First-principles data

Crystal & Symmetry & Theory & Average volume per atom [Å³/atom] & experiment \\
\hline
tetragonal BS$_4$Ta & #141 & r2SCAN & 17.4 & - \\
orthorhombic CoSiW & #40 & r2SCAN & 12.0 & - \\
trigonal C$_2$N$_2$O$_2$Zn & #164 & r2SCAN+rVV10 & 12.2 & - \\
triclinic BiF$_7$Xe & #1 & r2SCAN+D4 & 18.3 & - \\
hexagonal GeNa$_2$Pd & #194 & r2SCAN & 21.9 & - \\
orthorhombic AuMgPd & #62 & r2SCAN & 16.2 & - \\
CsScSe2 & C2/c & r2SCAN+rVV10 & 37.4 & - \\
tetragonal lead monoselenide & #88 & r2SCAN+rVV10 & 29.2 & PbSe (Fm-3m): volume 28.71 Å³/atom (diffraction) \\